Calculated properties

| formula | space group | system | functional | remark | result | experimental value |
|---|---|---|---|---|---|---|
| KMnSn3O8 | Cm | - | r2SCAN+U | - | ΔE_f -1.96 eV/atom | - |
| Au2Ba3Bi2Ca | Pn-3m | spin-restricted | r2SCAN+rVV10 | - | atomic volume 33.5 Å³ per atom | - |
| B2Ir2La | I4/mmm | - | r2SCAN | - | magnetic moment per atom 0.00 μ_B/atom | - |
| CdO2Pb | P3_121 | - | r2SCAN+rVV10 | - | theoretical band-gap energy 1.52 eV | - |
| AlNb3O6 | C2/m | - | r2SCAN | - | magnetic moment per atom 0.00 μ_B/atom | - |
| FeInO6Zn3 | R3m | - | r2SCAN+U | - | crystallographic density D_x 5.90 g/cm3; ΔE vs. competing phases 20 meV atom⁻¹ | - |
| GeMnNa | P4/nmm | - | r2SCAN | - | largest atomic magnetic moment 3.91 Bohr magnetons; μ_0M 0.70 T; modulus of the electron spin polarization P(E_F) 12 %; FM stabilisation energy against the most favourable competing order 16.3 meV per magnetic atom | - |
| CrS2Tl | P-3m1 | - | r2SCAN+rVV10 | - | atomic volume 20.5 Å³ per atom | CrS2Tl (R3m): volume = 19.80 Å³/atom (diffraction) |
| Gd2Pb | P63/mmc | - | r2SCAN | - | magnetic moment per atom 5.33 μ_B/atom | - |
| NaBi3O4Cl2 | Amm2 | - | HSE06+D3 | - | magnetic moment per atom 0.00 μ_B/atom | - |
| MgO8S2Sr | C2/m | - | PBE | - | crystallographic density D_x 3.07 g/cm3; ΔE vs. competing phases -1 meV atom⁻¹; cohesive energy of the solid 4.92 eV/atom | - |
| K2CdSn | Cmcm | - | r2SCAN | - | atomic volume 37.8 Å³ per atom | - |
| PbHfO3 | Ima2 | - | PBE | - | magnetic moment per atom 0.00 μ_B/atom | - |
| K2S3 (potassium trisulfide) | Cmc2_1 | - | HSE06 | - | theoretical min. direct gap 2.41 eV | - |
| CuTeTl | Pnma | - | r2SCAN | - | crystallographic density D_x 7.93 g/cm3; ΔE vs. competing phases 24 meV atom⁻¹; cohesive energy of the solid 2.95 eV/atom | - |
| CPtY2 | R-3m | - | r2SCAN | - | ΔE_f -0.74 eV/atom | - |
| Cl5MnRb2 | P4/mmm | - | r2SCAN+U | - | largest atomic magnetic moment 3.78 Bohr magnetons; μ_0M 0.00 T; FM stabilisation energy against the most favourable competing order -53 meV per magnetic atom | - |
| BePd2Si | P2_1 | - | r2SCAN | - | crystallographic density D_x 8.21 g/cm3; ΔE vs. competing phases 13 meV atom⁻¹; cohesive energy of the solid 4.71 eV/atom; Fermi-level density of states 0.21 per eV per atom | - |
| As2CaGa2 | R-3m | - | r2SCAN | - | crystallographic density D_x 4.77 g/cm3; ΔE vs. competing phases -25 meV atom⁻¹; cohesive energy of the solid 3.48 eV/atom | As2CaGa2 (trigonal): density = 4.793 g/cm³ (200 K, calculated from X-ray cell) |
| BrClZr | Pnma | - | r2SCAN+rVV10 | - | crystallographic density D_x 4.75 g/cm3; ΔE vs. competing phases 17 meV atom⁻¹; cohesive energy of the solid 4.68 eV/atom | - |
| MnNaSe2 | Pm | - | r2SCAN+rVV10 | - | crystallographic density D_x 3.99 g/cm3; ΔE vs. competing phases 190 meV atom⁻¹; cohesive energy of the solid 3.32 eV/atom | - |
| As2BaOs2 | I4/mmm | - | r2SCAN+rVV10 | - | theoretical band-gap energy 0.00 eV | - |
| GdC4 | Immm | - | r2SCAN | the magnetic order is undecided | largest atomic magnetic moment 6.94 Bohr magnetons; μ_0M 0.00 T; modulus of the electron spin polarization P(E_F) 0.0 %; FM stabilisation energy against the most favourable competing order -1 meV per magnetic atom | - |
| EuLiP | P6_3/mmc | - | PBE | - | largest atomic magnetic moment 6.78 Bohr magnetons; μ_0M 1.34 T; modulus of the electron spin polarization P(E_F) 100 %; FM stabilisation energy against the most favourable competing order 25 meV per magnetic atom | - |